Calculated properties

Q: What does PBEsol give for intermetallic Mo2Ni [Fm-3m]?
A: The density is 9.058 g/cm³, the nearest-neighbor distance averaged over all atoms is 2.462 Å, the a-axis lattice constant is 5.685 Å and the mean distance d_avg of the 8 nearest atoms from the Ni site is 2.462 Å.

Q: What does PBEsol give for In2GeSiO7 [Cm] (-3% biaxial strain in the (001) plane)?
A: The maximum first-shell bond length around indium is 2.313 Å and the relative change in the (001) interplanar spacing is 3.182 %.

Q: What does GFN1-xTB (tight binding) give for W4SSe7 [P3m1] (-1% uniaxial strain along [11-20]) (remark: doubtful)?
A: The electron band mass is 0.67 mₑ.

Q: What does PBEsol give for ScNbO4 [Pmn21] (on the lattice of YNbO4) (remark: doubtful)?
A: The hole effective mass mh* harmonically averaged over directions is 2.207 mₑ.

Q: What does PBEsol give for ordered CdS0.2Te0.8 [R3m] (uniaxially strained by -1.6% along [11-20])?
A: The strain energy per atom is 1.173 meV/atom and the tension-positive uniaxial stress is -0.666 GPa.

Q: What does PBE+D3(BJ) give for ScI3 [P-31m]?
A: The cell volume per atom is 37.0 Å³ per atom.

Task: estimate the WC result for a 2D slab of chromium selenide Cr3Se4.
Answer: net spin moment 1.43 Bohr magnetons per atom

In the lab, Sr2Mn2O5 (Pbam) shows a volume of 12.58 Å³/atom (diffraction).
Q: What does PBE give for Sr2Mn2O5 [P4/mmm] (spins ferromagnetic)?
A: The cell volume per atom is 12.7 Å³ per atom.

Experimentally, InGaO3 (β-Ga2O3 type, C2/m) has a band gap of 3.3 eV (approximate).
Task: estimate the GW (G₀W₀@PBE) result for the indium gallium oxide InGaO3 [R3c].
Answer: theoretical minimum direct band gap 3.212 eV

Task: estimate the GFN1-xTB (tight binding) result for Ti4CN3 [C2/m].
Answer: VRH shear modulus G 112.7 GPa and isotropic Young's modulus in the Voigt–Reuss–Hill (VRH) scheme 292.9 GPa

Q: What does LDA give for Pb2AsI [Amm2] (at a pressure of 2 GPa)?
A: The cell volume per atom is 28.9 Å³ per atom.

Task: estimate the RPBE result for the lanthanum scandium aluminum oxide La2ScAlO6 [P4/mmm].
Answer: electron band mass 0.63 mₑ

Task: estimate the PBE result for the lithium niobium bismuth oxide Li2NbBiO6 [R-3] (+2.25% biaxial strain in (0001), no Poisson relaxation).
Answer: electron band mass 0.77 mₑ

Q: What does PBEsol give for AuIn4 [Ccce] (-1% biaxial strain in the (010) plane)?
A: The theoretical energy band gap is 0.00 eV.

Task: estimate the PBEsol result for HfTaWC [P-6m2].
Answer: theoretical energy band gap 0.00 eV

Q: What does GLLB-SC give for a 2D slab of GeSe (germanium monoselenide)?
A: The theoretical energy band gap is 1.54 eV.

Task: estimate the PBE result for NbSiCSn [P3m1].
Answer: enthalpy of formation 0.67 eV per atom

Task: estimate the LDA result for SrCaHf2O6 [I-42m] (-3.6% biaxial strain in the (001) plane) (remark: doubtful).
Answer: hole effective mass mh* harmonically averaged over directions 0.745 mₑ

Q: What does PBE give for intermetallic Ti2TaNbRu4 [P4/mmm] (uniaxially strained by -2% along [110])?
A: The cell volume per atom is 15.2 Å³ per atom.

Q: What does PBE+D3(BJ)+U give for a 2D slab of zinc tin oxide ZnSn5O6 (remark: doubtful)?
A: The ionization potential is 5.09 eV.

Q: What does WC give for Pb2SnSe2Te [P3m1] (at 1.5 GPa)?
A: The cell volume per atom is 29.1 Å³ per atom.

Task: estimate the PBEsol result for BaSrNbTiO6 [P4mm] (+2.4% biaxial strain in the (001) plane, other dimensions held).
Answer: nearest-neighbor distance averaged over all atoms 2.169 Å, shortest O–neighbor distance in the first coordination shell 1.957 Å and maximum first-shell bond length around oxygen 2.049 Å

Experiment gives YNbO4 (C2/c) at ambient pressure a density of 5.52 g/cm³.
Task: estimate the PBEsol result for YNbO4 (yttrium orthoniobate) [Cmmm] (at a pressure of 1.5 GPa).
Answer: a-axis lattice constant 6.874 Å, b-axis length 7.062 Å, c-axis length 3.210 Å, density 5.239 g/cm³, nearest-neighbor distance averaged over all atoms 2.014 Å and shortest O–neighbor distance in the first coordination shell 1.934 Å

Task: estimate the PBE+D3(BJ) result for the indium gallium aluminum nitride In2GaAlN4 [P3m1] (remark: doubtful: it includes the strain energy of another functional's geometry).
Answer: enthalpy of formation -0.41 eV per atom